rev-vdW-DF2 run on SbAs3Se6 [P21/m], +0.8% uniaxial strain along [100] finished: electron effective mass m* = 0.19 mₑ
r2SCAN run on monoclinic Ag5Te2Cl [No. 12] finished: electron effective mass m* = 0.38 mₑ
HSE06 run on Bi2O2Se [I4/mmm], -2.4% uniaxial strain along [100], other dimensions held finished: electron effective mass m* = 0.19 mₑ; vs expt.: unstrained Bi2O2Se (I4/mmm): electron mass = 0.13 m_e (in the basal plane, Shubnikov-de Haas oscillations)
TASK run on Ir2BiAsS2 [P21] finished: electron effective mass m* = 0.69 mₑ
r2SCAN run on tetragonal LiSr2AuO4 [No. 123], +2% (001) biaxial strain, out-of-plane dimension fixed finished: electron effective mass m* = 1.01 mₑ
HSE06+D3 run on Ta2O5 [P-1], on the lattice of V2O5 finished: electron effective mass m* = 0.99 mₑ
HSE06 run on MgTa2O6 [P42/mnm], -3% uniaxial strain along [110] finished: electron effective mass m* = 1.33 mₑ
PBEsol run on rhombohedral BaCaScNbO6 [No. 146], keeping the BaSrScNbO6 lattice (remark: doubtful: this method may have relaxed the cell to another structure than the given one) finished: electron effective mass m* = 0.80 mₑ
rev-vdW-DF2 run on rhombohedral Pb2SeBr2 [No. 166], uniaxially strained by -2.4% along [1-100] finished: electron effective mass m* = 0.26 mₑ
r2SCAN run on KBiSeTe [R3m] finished: electron effective mass m* = 0.18 mₑ
r2SCAN+rVV10 run on WS2 [P-6m2], at 4.5 GPa finished: electron effective mass m* = 0.54 mₑ
HSE06 run on tetragonal AgGaS2, (100) plane strained biaxially by +0.8% finished: electron effective mass m* = 0.19 mₑ
HSE06 run on cubic Cs2AgBiCl6, (001) plane strained biaxially by -2.25% finished: electron effective mass m* = 0.37 mₑ
r2SCAN run on orthorhombic Mg8SeTe7 [No. 42] finished: electron effective mass m* = 0.22 mₑ
LAK run on BiNbO4 [Cmc21], +1% uniaxial strain along [010] (remark: doubtful: the result may have an error that comes from the set-up or the analysis) finished: electron effective mass m* = 1.07 mₑ
r2SCAN+rVV10 run on monoclinic W4SeTe7 [No. 6], uniaxially strained by +0.8% along [100] finished: electron effective mass m* = 0.58 mₑ
HSE06 run on monoclinic CsNaZnS2 [No. 15], uniaxially strained by +3% along [100] finished: electron effective mass m* = 0.27 mₑ
r2SCAN run on triclinic BaAg2ZrTeS2Se [No. 1] (remark: doubtful) finished: electron effective mass m* = 1.09 mₑ
LDA run on monoclinic CsKO2 [No. 15] finished: electron effective mass m* = 0.85 mₑ
r2SCAN+D3(BJ) run on trigonal HfSn2SSe5 [No. 156], uniaxially strained by +0.75% along [1-100] (remark: doubtful) finished: electron effective mass m* = 0.41 mₑ
PBEsol run on O3-NaCoO2 [No. 166], uniaxially strained by -1% along [1-100] (remark: doubtful) finished: electron effective mass m* = 1.05 mₑ
HLE17 run on dry ice (CO2), uniaxially strained by +3% along [110] finished: electron effective mass m* = 0.82 mₑ
MS-B86bl run on cubic K2CaPbI6 [No. 225] finished: electron effective mass m* = 0.37 mₑ
r2SCAN+D3(BJ) run on cubic Sr2NH [No. 227] finished: electron effective mass m* = 0.72 mₑ